Computed values

ZrTa3O6 in R-3
functional: GW (G0W0 from PBEsol)
computed lowest direct bandgap: 2.153 eV

Zn3InAlSe6 in R3, -1.5% isotropic strain within the (0001) plane
functional: HSE06
out-of-plane strain normal to (0001): 0.557 %

Y2MnZn4Ga3 in P-4m2
functional: PBEsol
average volume per atom: 17.4 Å³ per atom

CrZr2NbN4 in I-4m2, spins ferromagnetic
functional: r2SCAN
remark: doubtful: it includes the strain energy of another functional's geometry
formation enthalpy: -1.45 eV per atom

orthorhombic-I HfO2
functional: PBEsol
direction-averaged hole mass mh (harmonic mean): 2.102 m_0

La2AsSb in Imma
functional: HSE06
remark: doubtful: it includes the strain energy of another functional's geometry
formation enthalpy: -1.64 eV per atom

ZrNbC in P-3m1, pressurized to 5 GPa
functional: r2SCAN+rVV10
electronic DOS in a window of about ±0.4 eV centered on the Fermi energy: 0.640 states/eV per atom

Cs3AlF6 in I4/mmm
functional: PBEsol
average volume per atom: 19.9 Å³ per atom
experiment: Cs3AlF6 (Fm-3m): volume 20.26 Å³/atom (diffraction)

TiMoAl6 in C2/m
functional: PBEsol
computed bandgap: 0.00 eV

In2Al2NAs3 in Pmm2, under uniaxial strain of -1% in the [001] direction
functional: mBEEF
computed bandgap: 0.00 eV

Cr2B3 in Cmcm
functional: PBEsol
bulk modulus K: 316 GPa

FeRu5Si4 in P4/mmm
functional: r2SCAN
remark: not the ground state; doubtful
electronic DOS in a window of about ±0.2 eV centered on the Fermi energy: 0.214 states/eV per atom

CdZnGeSe4 in I-4, -1.5% biaxial strain in the (001) plane
functional: HSE06
remark: doubtful
direction-averaged hole mass mh (harmonic mean): 0.370 m_0

Sc4CGa2 in I4/mmm, on the lattice of Y4CGa2
functional: PBEsol
bulk modulus K: 16 GPa

MgZnHg2Te4 in I-42m, +3% biaxial strain in the (001) plane
functional: r2SCAN
average volume per atom: 33.8 Å³ per atom

LuNiGa5 in P4/mmm
functional: HSE06
electronic DOS in a window of about ±0.2 eV centered on the Fermi energy: 0.337 states/eV per atom
Hill-averaged shear modulus GH: 45.33 GPa
aggregate Young's modulus Y (VRH): 116.0 GPa
elastic stiffness coefficient c11: 167.9 GPa
elastic stiffness coefficient c12: 37.71 GPa
elastic stiffness coefficient c13: 50.28 GPa

AgPd2Zn in P4/mmm, initial structure: P4/mmm
functional: PET-MAD-S 1.6 (machine-learned potential)
bulk modulus K: 124 GPa

YLuH2O2S2 in Pm, +2.4% biaxial strain in (001), no Poisson relaxation
functional: r2SCAN
direction-averaged hole mass mh (harmonic mean): 1.068 m_0
median photon energy of the optical transitions: 7.101 eV
strain energy: 8.943 meV atom⁻¹
mean in-plane normal stress in the tension-positive convention: 4.128 GPa

ScTlSe2O8 in P-3m1, keeping the ScTlS2O8 lattice
functional: HSE06
computed bandgap: 5.68 eV

B2 TiPt in Pm-3m
functional: GAM
average volume per atom: 16.1 Å³ per atom
experiment: volume 16.26 Å³/atom (diffraction)

In3Al3P2As4 in P3m1, +1.5% isotropic strain within the (0001) plane
functional: HSE06
average volume per atom: 25.2 Å³ per atom

GeSn3 in Pmmn
functional: MACE-MPA-0 (machine-learned potential)
average volume per atom: 32.4 Å³ per atom

CeIrAl4Ga2 in P4/mmm, keeping the CeIrAl4Si2 lattice
functional: HSE12s
remark: doubtful: a missing or small moment may come from starting with too little spin, or none
electronic DOS in a window of about ±0.2 eV centered on the Fermi energy: 0.369 states/eV per atom

LiIn2Te3I in Cm
functional: PBEsol
average volume per atom: 35.0 Å³ per atom

VRuCoNi in Pmmm, on the lattice of VRuCoPt
functional: LDA
magnetic moment per atom: 0.20 μ_B/atom

Ag4SnSiS6 in Cm
functional: r2SCAN
density: 4.687 g/cm³
mean nearest-neighbor separation: 2.329 Å
lattice parameter a: 7.118 Å
b lattice parameter: 11.88 Å
c: 7.147 Å
lattice parameter β (conventional cell): 115.4 °

TaSe2 in R3m, at 6 GPa
functional: r2SCAN+D3(BJ)-ATM
electronic DOS in a window of about ±0.2 eV centered on the Fermi energy: 0.731 states/eV per atom
mean carrier speed at the Fermi energy: 3.022 10⁵ m/s

Ge4S3Te in C2/m
functional: r2SCAN
remark: doubtful: the gap is so narrow that the bands may be inverted
average electron effective mass: 0.16 m_0

NaZnP in P-6m2
functional: r2SCAN
average volume per atom: 20.6 Å³ per atom

Pb2CdBeS4 in P3m1
functional: PET-OMat-S (machine-learned potential)
remark: without LO-TO splitting
ω_max(Γ): 508 cm^-1

MgCd2Zn2O5 in C222
functional: PBEsol
computed bandgap: 0.47 eV

LaPtSn2Si in I4mm
functional: OFR2
average volume per atom: 22.6 Å³ per atom